{"compound": "Sb3GaS4Te2", "space_group": "Cm", "method": "r²SCAN+D4", "formation energy [eV per atom]": -0.30}
{"compound": "Li4Cl3Br", "space_group": "C2/m", "method": "PBEsol", "bulk modulus [GPa]": 33}
{"compound": "HfTa2NbO8", "space_group": "Imm2", "system": "(010) surface, 10.5 Å film", "method": "r2SCAN", "remark": "doubtful: it includes the strain energy of another functional's geometry", "surface energy [J/m²]": 1.03}
{"compound": "SnHfO₄", "space_group": "#65", "system": "(100) surface plane, 6.8 Å slab", "method": "PW91", "remark": "doubtful: it includes the strain energy of another functional's geometry", "surface energy [J/m²]": 0.74}
{"compound": "Cu₂TeS₂Se₂", "space_group": "#42", "system": "freestanding sheet, 2-layer slab", "method": "LDA", "calculated band gap [eV]": 0.00}
{"compound": "Al₂Mg₃Si₃N₈", "space_group": "#6", "method": "LDA", "remark": "doubtful", "hole mass (harmonic mean over directions) [m_e]": 1.343}
{"compound": "CdSn₂SeTe₂", "space_group": "#156", "system": "chlorine substituting for selenium, substitution level 1/4", "method": "PBE", "density of states within about 0.4 eV of the Fermi level [states/eV per atom]": 0.208}
{"compound": "InSc₂N₃", "space_group": "#12", "method": "CHGNet 0.3.0+D3(BJ) (machine-learned potential)", "volume [Å³ per atom]": 11.6}
{"compound": "TiO2-II", "space_group": "Pbcn", "method": "PBE", "volume [Å³ per atom]": 10.5, "expt.": "TiO2 (P42/mnm): volume 10.38 Å³/atom (diffraction)"}
{"compound": "VTiGeSi₃", "space_group": "#5", "method": "PBE+rVV10L", "remark": "doubtful: it includes the strain energy of another functional's geometry", "formation energy [eV per atom]": -0.46}
{"compound": "SnSb2Te4", "space_group": "R-3m", "method": "rev-vdW-DF2", "volume [Å³ per atom]": 32.6, "expt.": "volume 31.94 Å³/atom (diffraction)"}
{"compound": "NiFeMn", "space_group": "#156", "method": "PBEsol", "elastic Debye temperature [K]": 602.0}